Crystal	Symmetry	Case	experiment	Method	Remark	Result
D019 Fe₃Sn	P6₃/mmc	ε_biax = +2.4% in the (0001) plane	Fe3Sn (P63/mmc): net moment = 1.7 μB/atom (at 2 K, by SQUID magnetometry, on a single crystal)	LDA	-	magnetic moment 1.54 μB/atom
Ga₂Sb₄N₃As₃	Pmm2	lattice parameters set to Ga₂Al₄N₃As₃ values	-	PET-OMAD-S (machine-learned potential)	-	lowest optical phonon at the zone centre (negative if imaginary) -212.5 cm⁻¹
AgAl₃	P2₁/m	-	-	r2SCAN+SOC	-	density of states within about 0.2 eV of the Fermi level 0.330 states/eV per atom
LaAgO₃	Ama2	lattice parameters set to LaCuO₃ values	-	revPBE0	-	theoretical band gap 3.68 eV
Na₂PdF₃Br	Amm2	-	-	r2SCAN	-	formation energy -2.00 eV/atom
LiKSO₄	I-4	-	-	r2SCAN+D3(BJ)	-	formation energy -2.06 eV/atom
GaAl₂Sb₃	Immm	-	-	HSE06	-	lowest optical phonon at the zone centre (negative if imaginary) 23.97 cm⁻¹
CsAg₂Cl₃	Immm	lattice parameters set to RbAg₂Cl₃ values	-	SCAN0	-	theoretical band gap 3.98 eV
GaAl3PSb3	Pm	-	-	PBEsol	-	transverse speed of sound in a polycrystal 2.765 km/s; elastic Debye temperature 306.6 K
MgZnIn₂F₆	Fm-3m	-	-	PET-MAD-S 1.6 (machine-learned potential)	-	bulk modulus 80 GPa
InAlP2	Pmm2	-	-	MS1	-	volume 23.2 Å³/atom
CsIn3Br4	Cmmm	-	-	DD-RSH-CAM	-	theoretical smallest direct gap 3.000 eV
Ba₂PdAuP₂	P-6m2	-	-	HSE06	-	lowest optical phonon at the zone centre (negative if imaginary) 59.50 cm⁻¹
KAgO2	C2/c	+1.5% biaxial strain in the (001) plane	-	PBEsol	-	energy relative to the unstrained cell 1.223 meV/atom; mean in-plane stress, positive in tension 0.639 GPa
Ga₅As₄Sb	R3m	-	-	revTPSS	doubtful: it includes the strain energy of another functional's geometry	formation energy -0.25 eV/atom
InGaSTe₂	Cc	-	-	PBEsol	-	electron effective mass 0.26 m_e
Ta₄TeSe₇	P3m1	-	-	HSE06+D3(BJ)	doubtful: the cell and its end members may not have kept one structure	energy of mixing from TaSe2 and TaTe2 in the P-3m1 structure 7.748 meV/atom
Zr₄Pt₄PbGeSn₂	Cm	-	-	PET-OMAD-S (machine-learned potential)	-	formation energy -0.97 eV/atom
cubic mercury telluride	F-43m	-	linear thermal expansion coefficient = 4 10⁻⁶/K (zincblende, 300 K)	r2SCAN	doubtful: two programs disagree under PBEsol	mean linear thermal expansion coefficient at 300 K 6.869 10⁻⁶/K
B27 iron monoboride	-	-	-	PBEsol+DMFT	-	largest lasting moment of a d shell in the paramagnet 0.915 μB; largest instantaneous moment of a d shell 1.911 μB; mass enhancement of the quasiparticles 2.311
LuScInF7	Amm2	-	-	SG4	-	mean electronic relative permittivity 2.825; long-wavelength refractive index (mean over directions) 1.681
Ir₃Al₅	P2/m	-	-	HSE12s+SOC	-	theoretical band gap 0.00 eV
WAlO₄	C2/m	ε_biax = -1% in the (010) plane	-	HSE06	-	longest distance from W to its first shell of neighbours 2.021 Å; strain normal to the (010) plane 0.632 %
LaNb₂Ru₃	P4/mmm	ε_biax = +2.4% in the (100) plane	-	MS-B86bl	-	theoretical band gap 0.00 eV